Simulation summary

Formula; Space group; System; Functional; Result; lab value
CaLa2O4; Fd-3m; on the lattice of CaLu2O4; HSE06 hybrid DFT; calculated lowest direct band-gap energy E_dir 5.014 eV; -
C10H8; P21/c, No. 14; at 1 GPa; HSE06+D3; "calculated lowest direct band-gap energy E_dir 4.001 eV; mh* (harmonic average over directions) 2.107 mₑ"; C10H8 (P21/c) at ambient pressure: band gap 5.0 eV (lower end of the quoted range of measured gaps)